{"formula": "trigonal Ta2NbV3C3", "sg": "P3m1", "xc": "r²SCAN+D3(BJ)-ATM", "volume per atom [Å³ per atom]": 12.3}
{"formula": "trigonal CdLaPt2Al2", "sg": "P-3m1", "xc": "DFT-PBEsol", "volume per atom [Å³ per atom]": 19.4}
{"formula": "tetragonal BiAlO3", "sg": "P4mm", "xc": "PET-MAD-S 1.6 (machine-learned potential)", "volume per atom [Å³ per atom]": 11.7}
{"formula": "tetragonal Ta3NbRe2", "sg": "P4/mmm", "xc": "DFT (LDA)", "volume per atom [Å³ per atom]": 16.3}
{"formula": "monoclinic K2BaCd2O4", "sg": "C2/m", "xc": "MACE-MPA-0+D3(BJ) (machine-learned potential)", "volume per atom [Å³ per atom]": 20.3}
{"formula": "hexagonal Sc3ZnIn3Si2", "sg": "P-62m", "xc": "r²SCAN+D3(BJ)-ATM+SOC", "volume per atom [Å³ per atom]": 19.4}
{"formula": "monoclinic ScHf2Zr2", "sg": "C2/m", "xc": "DFT-PBEsol", "volume per atom [Å³ per atom]": 22.0}
{"formula": "Fe3Pt3Sb2As", "sg": "P-6", "xc": "PET-OMat-S (machine-learned potential)", "volume per atom [Å³ per atom]": 17.9}
{"formula": "PtB", "sg": "C2/m", "xc": "r²SCAN+rVV10", "volume per atom [Å³ per atom]": 11.5, "measured": "PtB (P63/mmc): volume 9.91 Å³/atom (diffraction)"}
{"formula": "orthorhombic La2TaNb3Ir4", "sg": "C222", "xc": "SG4", "volume per atom [Å³ per atom]": 20.7}
{"formula": "GaSH", "sg": "P-6m2", "xc": "rSCAN", "volume per atom [Å³ per atom]": 11.9}
{"formula": "cadmoselite (CdSe)", "case": "uniaxial strain ∥ [11-20]: -1.5%", "xc": "MS-B86bl", "volume per atom [Å³ per atom]": 29.4, "measured": "unstrained CdSe (P63mc): volume 28.05 Å³/atom (diffraction)"}
{"formula": "orthorhombic HfWVN3", "sg": "Imm2", "xc": "DFT-r2SCAN", "volume per atom [Å³ per atom]": 10.4}
{"formula": "ScAlTe3", "sg": "P21/m", "xc": "DFT-r2SCAN", "volume per atom [Å³ per atom]": 33.3}
{"formula": "MgCdSe2", "sg": "P-4m2", "case": "-3.6% biaxial strain in the (001) plane", "xc": "DFT-r2SCAN", "volume per atom [Å³ per atom]": 26.8}
{"formula": "tetragonal AuZn", "sg": "I41/amd", "xc": "PET-OMAD-S (machine-learned potential)", "volume per atom [Å³ per atom]": 15.3, "measured": "AuZn (Pm-3m): volume 15.58 Å³/atom (diffraction)"}
{"formula": "tetragonal Sr2Cu2ZnO2Se2", "sg": "I4/mmm", "xc": "DFT-r2SCAN", "volume per atom [Å³ per atom]": 16.8}
{"formula": "orthorhombic Ta3GaC", "sg": "Cmcm", "xc": "PET-OMAD-S (machine-learned potential)", "volume per atom [Å³ per atom]": 14.4}
{"formula": "cristobalite-type AlPO4", "sg": "I-4", "xc": "MS-PBEl", "volume per atom [Å³ per atom]": 16.2, "measured": "AlPO4 (P3121): volume 12.86 Å³/atom (diffraction)"}
{"formula": "NiCuTe", "sg": "F-43m", "case": "at 20 GPa", "xc": "DFT-PBEsol", "volume per atom [Å³ per atom]": 14.3}
{"formula": "zinc blende MgS", "xc": "DFT (LDA)", "volume per atom [Å³ per atom]": 21.9, "measured": "MgS (Fm-3m): volume 17.61 Å³/atom (diffraction)"}
{"formula": "tetragonal WInAl2", "sg": "I4/mmm", "xc": "DFT (LDA)", "volume per atom [Å³ per atom]": 16.2}
{"formula": "monoclinic AgZnGaS3", "sg": "Cm", "xc": "vdW-DF3-opt1", "volume per atom [Å³ per atom]": 20.6}
{"formula": "trigonal BeZnTe2", "sg": "P3m1", "case": "-0.75% biaxial strain parallel to (0001)", "xc": "PET-OMat-S (machine-learned potential)", "volume per atom [Å³ per atom]": 25.8}